DFT results

- SnSi5C6 (space group #5): GFN1-xTB (tight binding) mean atomic volume 11.5 A^3/atom
- HfSi7C8 (space group #6): r²SCAN formation energy -0.26 eV/atom
- MoVN2 (space group P4/mmm), at 20 GPa: r²SCAN (remark: doubtful) DOS near EF (about ±0.2 eV) 0.657 states/eV per atom
- AgAl3 (space group #123): GGA-PBE lowest zone-center optical phonon frequency (negative if imaginary) 68.67 cm-1
- Mo3InTe3 (space group #176), (11-20) biaxial strain, ε = +1%: PET-OMat-S (machine-learned potential) E(ε) − E(0) 1.723 meV/atom, half-trace of the in-plane stress tensor (compression negative) 0.989 GPa
- CsPt2Se3 (space group R-3m), at 2 GPa: GGA-PBEsol calculated E_gap 0.91 eV
- Co7PtPd6 (space group P4/mmm), at 12 GPa: MACE-MPA-0 (machine-learned potential) mean atomic volume 12.7 A^3/atom
- ScAlO3 (space group R3c), +1% uniaxial strain along [1-100]: SCAN calculated minimum vertical band gap 5.366 eV
- FeIr2Ni (space group #187): revPBE calculated E_gap 0.00 eV
- NbSn2Se6 (space group #12), in the NbPt2Se6 lattice: PBE+D3(BJ) mean distance to the closest neighbouring atom 2.608 Å, mean distance between the tin site and the 6 closest atoms 2.678 Å
- Pt3Cu (space group Pmmm): PW91 mean atomic volume 14.8 A^3/atom
- VCrSe2 (space group #12), (001) biaxial strain, ε = -1%: GGA-PBE net spin moment 0.00 Bohr magnetons per atom
- Ga2AlAs3 (space group P3m1): GGA-PBE conduction-band effective mass 0.05 m₀
- Pt3Al (space group Pm-3m): GGA-PBE DOS near EF (about ±0.2 eV) 0.657 states/eV per atom, mean Fermi velocity ⟨vF⟩ 3.851 10⁵ m/s
- B2 CoTi (space group Pm-3m): PW91 DOS near EF (about ±0.2 eV) 1.075 states/eV per atom, mean Fermi velocity ⟨vF⟩ 3.114 10⁵ m/s
- CuCr2S4 (space group C2/m): GGA-PBE (remark: not the ground state) DOS near EF (about ±0.2 eV) 0.483 states/eV per atom, spin polarization near the Fermi level -28.28 %, maximum atom-resolved spin moment 1.241 μB, relative energy E_rel (reference: I41/amd structure) 137.7 meV/atom
- GeSn2N4 (space group P21/m), +3% uniaxial strain along [001]: B3LYP calculated E_gap 2.12 eV
- beta-InSe (space group P63/mmc), at 2 GPa: PET-OMat-S+D3(BJ) (machine-learned potential) bulk modulus K 43 GPa [lab value: InSe (3-layer polytype, R3m) at ambient pressure: bulk modulus 35 GPa (ultrasonic measurement)]
- orthorhombic tridymite (SiO2) (space group C2221): WC calculated minimum vertical band gap 5.682 eV [lab value: SiO2 (P42/mnm): optical gap 8.75 eV (single crystal, 290 K, optical absorption threshold)]
- MgZn2O3 (space group #36), Cmc21-ordered, unlike-pair fraction 44%: GGA-PBEsol crystal density 4.739 g cm⁻³, mean distance to the closest neighbouring atom 1.969 Å, lattice parameter a 3.261 Å, cell parameter along the b axis 16.83 Å, c lattice constant 5.186 Å
- titanium monosilicide (space group #225): PET-MAD-S 1.6 (machine-learned potential) formation energy -0.48 eV/atom [lab value: TiSi (Pnma): formation enthalpy -39.2 kcal/mol, or -0.85 eV/atom (298 K)]
- CsSbSe2 (space group #13): PET-MAD-S 1.6 (machine-learned potential) lowest zone-center optical phonon frequency (negative if imaginary) 21.81 cm-1
- In2Cu (space group #225): PET-OMat-S (machine-learned potential) lowest zone-center optical phonon frequency (negative if imaginary) 111.8 cm-1
- GaAl2PAs2 (space group P3m1): HSE06@PBE calculated E_gap 1.93 eV